DFT results

Compound, Space group, Case, Method, E_f [eV/atom], experiment
Y4Cu3Sb8, P-4m2, ISPIN = 1, r2SCAN+rVV10, -0.8, -
Si2BP, R3m, -, r2SCAN meta-GGA, 0.0, -
Mg2ZrSn, P4/nmm, -, r2SCAN meta-GGA, -0.2, -
Lu2MgS4, Pnma, -, HSE06 hybrid DFT, -2.0, -
SrSi7P10, P1, -, r2SCAN meta-GGA, -0.3, -
AgCd2AlTe4, I-42m, -, r2SCAN meta-GGA, -0.5, -
Cu2InAlTeS3, P1, -, r2SCAN meta-GGA, -0.7, -
Cu2PSe4, I-42m, -, r2SCAN meta-GGA, -0.2, -
Zr3Tc2In, P4/mmm, -, r2SCAN meta-GGA, -0.5, -
KIO3, R3c, -, r2SCAN meta-GGA, -1.0, KIO3 (P1): formation enthalpy = -501.4 kJ/mol (298 K)
FeCo5Ga2, R-3m, -, r2SCAN meta-GGA, -0.2, -
Ce3Sn5, Cmcm, -, r2SCAN meta-GGA, -0.7, -
chalcopyrite CuGaSe2, I-42d, -, HSE06 hybrid DFT, -0.6, formation enthalpy = -316.6 kJ/mol
Hf3SiO8, I-42m, -, r2SCAN+rVV10, -3.6, -
BaCdAsH, P4/nmm, -, r2SCAN+rVV10, -0.8, -
Cu3SiO5, C2/m, -, r2SCAN+U, -1.5, -
LiCu2TaSe4, P-42m, -, HSE06 hybrid DFT, -0.8, -
3R-niobium diselenide, R3m, -, r2SCAN+rVV10, -1.0, -
Y3O4Br, Cmcm, -, r2SCAN meta-GGA, -3.6, -
La3HgO2, Immm, -, r2SCAN meta-GGA, -2.2, -
CsAu2In2, I4/mmm, -, r2SCAN meta-GGA, -0.3, -
Sr2PBr, R-3m, -, r2SCAN+rVV10, -1.8, -
NaSc2S3, P63/mmc, -, r2SCAN meta-GGA, -2.0, -
thulium sesquisulfide, Pnma, -, r2SCAN+rVV10, -2.4, -
Y4N3, R-3m, -, r2SCAN+D4, -1.7, -
Hf5Ge3, P63/mcm, -, DFT (PBEsol), -0.7, -
Cs2MgS2, Ibam, -, HSE06 hybrid DFT, -1.4, -
MnPdSb6, C2/m, -, r2SCAN meta-GGA, -0.2, -
TaVC, P3m1, -, r2SCAN+rVV10, -0.6, -
BaZn2O3, Immm, -, r2SCAN+rVV10, -2.1, -
Co2Te3O8, C2/c, -, r2SCAN+U, -1.3, "formation enthalpy = -1514 kJ/mol, or -1.207 eV/atom (powder, 298.15 K, acid-solution calorimetry in 5 N HCl)"
sulvanite-type copper tantalum selenide, P-43m, -, r2SCAN+rVV10, -0.6, -